When NiCuAl (Cm) (+1.2% uniaxial strain parallel to [001]) is calculated with DFT (PBE), the volume is 12 Å³ per atom.

We ran DFT (PBE) on CTi3O8 (P3m1) and found that its volume is 20 Å³ per atom.

When ordered Si0.5Ge0.5 (P3m1) ((11-20) biaxial strain, ε = -3%) is calculated with DFT (PBEsol), the volume is 21 Å³ per atom.

We ran DFT (PBE) on ordered Hf0.2Ti0.8N (I4/m) (-1.6% uniaxial strain parallel to [100]) and found that its volume is 10 Å³ per atom.

We ran PET-OMat-S (machine-learned potential) on In2Al5As5Sb2 (R3m) ((0001) biaxial strain, ε = -2%) and found that its volume is 26 Å³ per atom.

When GeTi3C3Sn (Pmmm) is calculated with rSCAN, the volume is 13 Å³ per atom.

We ran DFT (PBE) on Ba2TiSnO6 (P4/mmm) (+1% biaxial strain in the (001) plane) and found that its volume is 14 Å³ per atom.

We ran PET-MAD-S 1.6 (machine-learned potential) on rhombohedral Bi (R-3m) and found that its volume is 37 Å³ per atom. In experiments on it, the volume is 35.38 Å³/atom (diffraction).

We ran PET-OMat-S (machine-learned potential) on ordered Zr0.5Ti0.5Si2 (F222) and found that its volume is 16 Å³ per atom.

When AuNiS2 (R-3m) is calculated with DFT (PBEsol), the volume is 17 Å³ per atom.

We ran CHGNet 0.3.0 (machine-learned potential) on K2BaSi4 (Ima2) (remark: doubtful: it relaxed to a cell whose proportions differ from the given one's by over 8%) and found that its volume is 30 Å³ per atom.

When Ta3NbC3Si (Immm) is calculated with r2SCAN meta-GGA, the volume is 13 Å³ per atom.